Q: What does rev-vdW-DF2 give for AlBP2 (C2/m)?
A: The volume is 14.6 Å3/atom.

Task: estimate the DFT-LDA result for MgSnO2 (P4/nmm).
Answer: volume 13.9 Å3/atom

Task: estimate the MACE-MPA-0+D3(BJ) (machine-learned potential) result for Mo2Se3Te (Imm2) (+1.5% biaxial strain in the (010) plane).
Answer: volume 21.9 Å3/atom

Q: What does GGA-PBEsol give for ordered Ge0.25Si0.75O2 (P-4) (+0.8% (001) biaxial strain)?
A: The volume is 15.5 Å3/atom.

Task: estimate the GGA-PBEsol result for As2O3 (Pccn) (remark: doubtful).
Answer: volume 15.6 Å3/atom
Experiment gives As2O3 (P21/c) a volume of 15.41 Å³/atom (diffraction).

Task: estimate the PET-MAD-S 1.6 (machine-learned potential) result for AuCu3Sn4 (C2).
Answer: volume 19.8 Å3/atom

Q: What does GGA-PBEsol give for ordered PdNiGe0.5Si1.5 (Pm) (-1.5% (001) biaxial strain)?
A: The volume is 13.4 Å3/atom.

Task: estimate the DFT-LDA result for Ga2AlAs2Sb (P3m1) (under uniaxial strain of +0.5% in the [11-20] direction).
Answer: volume 24.2 Å3/atom

Q: What does GGA-PBE give for KCa4AsO3 (P-6m2) (-3% (10-10) biaxial strain)?
A: The volume is 23.6 Å3/atom.

Q: What does MACE-MPA-0 (machine-learned potential) give for HfZrTiSiO8 (I-4m2) (+1% (110) biaxial strain)?
A: The volume is 12.0 Å3/atom.

Task: estimate the GGA-PBE result for GaAlNAs (P3m1).
Answer: volume 16.9 Å3/atom

Q: What does GGA-PBE give for MnNiZn2Te4 (Pmm2) (-2% biaxial strain in the (001) plane) (remark: doubtful)?
A: The volume is 27.9 Å3/atom.